Computed values

Ag₇PbP₃S₁₂ in No. 14 by vdW-DF3-opt2 → mean atomic volume 21.3 Å3/atom; vs experimental value: volume 21.37 Å³/atom (293 K, diffraction)
HgIn2Se4 in I-4 by HSEsol → calculated direct gap E_g^dir 1.40 eV; vs experimental value: band gap 1.58 eV (experimental column of Table 2)
6H-B Ba₃NiSb₂O₉ by r²SCAN+U, corrected for spin-orbit coupling → ΔH_f -2.34 eV/atom
NbAu₂ in No. 191 by RPBE → lattice parameter a 4.722 Å, c 2.781 Å; vs experimental value: a = 4.61, c = 2.72 Å (diffraction)
Cs₂HgSe₂ in No. 55 by DFT-PBE → lattice parameter a 8.455 Å, b 10.618 Å; vs experimental value: a = 8.185, b = 10.33, c = 4.711 Å (100 K, diffraction, on the paper's own axes)
K₃GdF₆ in No. 14 by r²SCAN0 → calculated band-gap energy 9.54 eV
anduoite (RuAs₂) by HSE06+D3 → mean atomic volume 15.9 Å3/atom; vs experimental value: volume 16.61 Å³/atom (diffraction)
Ti₄Ni₂O in No. 227 by DFT-PBE (remark: in its own antiferromagnetic order) → net magnetization 0.00 μB/atom
K₃Cr₂P₃S₁₂ in No. 14 by HSE06+D3 (remark: it relaxed far from the starting structure) → lattice parameter a 9.530 Å, b 11.683 Å, c 19.105 Å, lattice parameter β 113.39 deg
AgVO₂(IO₃)₂ in No. 56 by r²SCANh → ΔH_f -0.89 eV/atom
Ce₃Ga₃Ge₂O₁₀S₃ in No. 190 by vdW-DF-cx → mean atomic volume 15.4 Å3/atom
Mn₃Ta₂O₈ in No. 88 by hybrid DFT (HSE06) → lattice parameter a 11.273 Å, c 9.817 Å; vs experimental value: a = 11.273 Å (tetragonal anion-deficient fluorite-related, 300 K, powder neutron diffraction)